[PBE+D3(BJ)] rhombohedral InSe: calculated largest eigenvalue gap in the neighborhood of the Fermi level = 0.295 eV, calculated HOMO-LUMO gap = 0.295 eV; vs experimental value: band gap = 1.32 eV (rhombohedral, indirect)
[HSE06@PBE] ordered Sn0.5Ge0.5O2 in Pmn21, V_{O}^{0} defect (next to 3 Sn), 24-atom cell: calculated largest eigenvalue gap in the neighborhood of the Fermi level = 1.271 eV, calculated HOMO-LUMO gap = 1.271 eV
[PBE+D3(BJ)] ordered WS1.25Te0.75 in Pm: calculated largest eigenvalue gap in the neighborhood of the Fermi level = 0.235 eV, calculated HOMO-LUMO gap = 0.235 eV
[HSE06@PBE] CdZn5O6 in P3m1: calculated largest eigenvalue gap in the neighborhood of the Fermi level = 1.736 eV, calculated HOMO-LUMO gap = 1.736 eV
[DFT (LDA)] stishovite (SiO2) in P42/mnm: calculated largest eigenvalue gap in the neighborhood of the Fermi level = 5.551 eV, calculated HOMO-LUMO gap = 5.551 eV; vs experimental value: optical gap = 8.75 eV (single crystal, 290 K, optical absorption threshold)
[DFT-PBE] SiGe5N8 in Pm, neutral N vacancy (site 7 of 8), 28-atom cell: calculated largest eigenvalue gap in the neighborhood of the Fermi level = 0.901 eV, calculated HOMO-LUMO gap = 0.000 eV
[DFT-r2SCAN] In4PAsSb2 in R3m, neutral In-on-Sb antisite (site 1 of 2), 32-atom cell: calculated largest eigenvalue gap in the neighborhood of the Fermi level = 0.202 eV, calculated HOMO-LUMO gap = 0.000 eV
[DFT-PBEsol] GeSi2N4 in Pm, C_{N} defect (site 4 of 8), 4.17% C: calculated largest eigenvalue gap in the neighborhood of the Fermi level = 2.814 eV, calculated HOMO-LUMO gap = 0.473 eV
[HSEsol] ordered Ge0.75Si0.25O2 in Cmmm, O_{i}^{0} defect, 24-atom cell: calculated largest eigenvalue gap in the neighborhood of the Fermi level = 3.688 eV, calculated HOMO-LUMO gap = 3.688 eV
[DFT-HSE06] ZnCd2Hg3S3Te3 in Cm, Te_{Hg}^{0} defect (site 1 of 2), 36-atom cell: calculated largest eigenvalue gap in the neighborhood of the Fermi level = 0.609 eV, calculated HOMO-LUMO gap = 0.609 eV, net magnetic moment of the simulation cell (spin only) = 0.000 μB, largest on-site spin moment = 0.000 μB
[DFT (LDA)] Ge2Si in F222, As_{Ge} defect (next to 4 Si), under -1% of biaxial strain in the (110) plane ({100} on the underlying cubic axes), 25% As (remark: doubtful): calculated largest eigenvalue gap in the neighborhood of the Fermi level = 0.227 eV, calculated HOMO-LUMO gap = 0.000 eV
[HSE03] ordered In0.5Ga0.5Se in P-3m1: calculated largest eigenvalue gap in the neighborhood of the Fermi level = 1.145 eV, calculated HOMO-LUMO gap = 1.145 eV